Formula  Space group  Theory  Volume [Å³/atom]  measured
Sb2Se3  #12  r²SCAN+rVV10  27.8  Sb2Se3 (Pnma): volume 26.92 Å³/atom (diffraction)